Computed values

* hexagonal MoAl5 in P6322, hexagonal, (10-10) face, 8.5 Å film: PBE mean NN distance 2.677 Å, height difference between the highest and lowest nuclei in the film 7.140 Å, smallest interatomic separation 2.609 Å
* α-titanium: PBE cell parameter a 2.938 Å, lattice parameter c 4.655 Å; vs experiment: a = 2.95, c = 4.69 Å (hcp, 293 K, derived from rounded cell volume and c/a)
* LiNbO3-type lithium tantalate: PET-OMat-S (machine-learned potential) atomic volume 10.8 A^3/atom; vs experiment: volume = 10.56 Å³/atom (diffraction)
* rhombohedral PbCdTe2 in R-3m, rhombohedral, (10-10) face, 6.5 Å film: r²SCAN (remark: doubtful: it includes the strain energy of another functional's geometry) E_surf 0.27 J/m^2
* wurtzite zinc(II) selenide, (10-10) face, 10.3 Å film: PBEsol E_surf 0.37 J/m^2; vs experiment: ZnSe (F-43m): surface energy = 0.6 J/m² ((110) face, fracture energy, fracture experiments)
* hexagonal BaPtSb in P-6m2, hexagonal, neutral Sb(i) defect, 24-atom cell, from the pure elements: PBEsol ΔEf 1.40 eV
* anti-K2NiF4-type Ca4Bi2O, (100) face, 7.1 Å film: LDA work function Φ 3.11 eV
* nickel monosilicide, (001) surface slab, about 8 Å thick, with Pt for the outermost Ni: PBEsol DOS near EF (about ±0.2 eV) 0.372 states/eV per atom
* orthorhombic VW2CN2 in Amm2, orthorhombic, (010) face, 4.3 Å film: PBEsol mean NN distance 2.039 Å, height difference between the highest and lowest nuclei in the film 2.698 Å, smallest interatomic separation 1.973 Å
* In3AlGa2Se3Te3, 2D slab: AM05 (remark: doubtful) E_vac − E_VBM 4.79 eV
* orthorhombic ordered CuIn0.5Ga0.5O2 in Pmma, orthorhombic, neutral V(Ga) defect, 32-atom cell: PBE total spin moment per cell 3 μ_B, maximum local spin moment 0.240 μ_B
* hcp scandium in P63/mmc, hexagonal, (10-10) face, 8.6 Å film: PBEsol DOS near EF (about ±0.2 eV) 2.033 states/eV per atom
* HfTa3C4 in R-3m, neutral Hf-on-Ta antisite, under +3% of biaxial strain in the (111) plane, 32-atom cell, from the pure elements: PBE ΔEf -0.95 eV
* Al6C3SeS2, (10-10) surface slab, about 10 Å thick ({11-20} on the underlying hexagonal axes): PBEsol E_vac − E_VBM 4.83 eV
* orthorhombic Ge2N2O in Cmc21, orthorhombic, (010) face, 5.8 Å film: PBEsol electron affinity (EA) 4.82 eV
* tetragonal indium(III) antimonide in I-4m2, tetragonal, under +1.5% of biaxial strain in the (001) plane: PBEsol calculated E_LUMO − E_HOMO 0.017 eV
* monoclinic CuAl3 in C2/m, monoclinic, (010) face, 5.6 Å film: EAM (force field) E_surf 1.27 J/m^2
* hexagonal ordered Ta0.5Nb0.5N in P-6m2, hexagonal, (11-20) face, 8.9 Å film: PBE (remark: doubtful: it includes the strain energy of another functional's geometry) E_surf 2.54 J/m^2
* Ga6NP2As3 in Cm: PET-MAD-S 1.6 (machine-learned potential) isotropic shear modulus μ (Hill approximation) 48.59 GPa, VRH Young's modulus 120.9 GPa, Poisson's ratio (Hill) 0.244, estimated Vickers hardness (empirical correlation) 7.337 GPa, polycrystalline longitudinal sound velocity 5.343 km s⁻¹, transverse sound velocity vt of the polycrystalline aggregate 3.108 km s⁻¹
* scheelite lanthanum niobate: LDA calculated band-gap energy 4.03 eV; vs experiment: LaNbO4 (monoclinic fergusonite, C2/c): band gap = 4.35 eV (powder, UV-vis diffuse reflectance)
* rhombohedral AlCu in R-3m, rhombohedral, Sn(Al) defect, 1 in 16: PBE DOS near EF (about ±0.4 eV) 0.329 states/eV per atom
* rhombohedral ordered In0.5Ga0.5S0.5Se0.5 in R3m, rhombohedral, 2D slab, 2 layers: rev-vdW-DF2 calculated direct band gap 1.122 eV
* Ag in Fm-3m, (001) surface, 8.3 Å film: SCC-DFTB (tight binding) DOS near EF (about ±0.2 eV) 0.279 states/eV per atom
* orthorhombic NaCoF4 in Cmmm, orthorhombic, (010) face, 7.1 Å film: PBEsol maximum local spin moment 2.953 μ_B
* low quartz (silicon dioxide), (0001) face, 11.0 Å film: PBEsol calculated direct band gap 3.698 eV; vs experiment: bulk SiO2 (P42/mnm): optical gap = 8.75 eV (single crystal, 290 K, optical absorption threshold)
* rhombohedral Li6SbBi in R-3m, rhombohedral, neutral V(Sb) defect, under -0.5% of biaxial strain in the (0001) plane ({111} on the underlying cubic axes), 32-atom cell, from the pure elements: PBEsol ΔEf 3.42 eV
* LiNiO2 in C2/m: PBE smallest interatomic separation 1.908 Å
* wurtzite tin carbide, (10-10) face, 6.1 Å film, hydrogen-capped: PBEsol E_vac − E_VBM 4.61 eV
* TaSnSe4 in P2/m: r2SCAN+rVV10 DOS near EF (about ±0.2 eV) 0.390 states/eV per atom
* bcc indium, (110) face, 13.4 Å film: LDA (VWN) (remark: doubtful) DOS near EF (about ±0.2 eV) 0.535 states/eV per atom
* monoclinic SnGe2Si21 in Cm, monoclinic: PET-OMat-S (machine-learned potential) bulk modulus 79 GPa
* GaAl4P5 in Imm2, (100) surface, 3.9 Å film: revPBE+D3(BJ) calculated band-gap energy 2.25 eV